Formula & Symmetry & Case & Theory & Result & lab value \\
\hline
Cu3Mn & Pmmm & - & DFT-PBEsol & lattice constant a 2.505 Å; lattice constant b 3.675 Å; lattice constant c 5.114 Å; density 8.660 g/cm³; mean distance to the nearest neighbour 2.505 Å; shortest distance from Mn to its first shell of neighbours 2.505 Å & - \\
CdTeMoO6 & - & free-standing 2D crystal & DFT (r2SCAN) & lattice constant a 5.278 Å; mean distance to the nearest neighbour 1.864 Å; height between the outermost atoms 7.825 Å & - \\
ilmenite NaBiO3 & R-3, #148 & - & DFT-PBE & lattice constant a 5.673 Å; lattice constant c 16.28 Å; density 6.146 g/cm³; mean distance to the nearest neighbour 2.182 Å; shortest distance from Bi to its first shell of neighbours 2.130 Å; longest distance from Bi to its first shell of neighbours 2.179 Å & a = 5.56, c = 16.02 Å (diffraction), density = 6.5 g/cm³ (given as relative density) \\
monoclinic Ba4MnCoO6 & Cc, #9 & - & PBE+U & lattice constant a 5.924 Å; lattice constant b 11.59 Å; lattice constant c 12.67 Å; β of the conventional cell 93.50 ° & - \\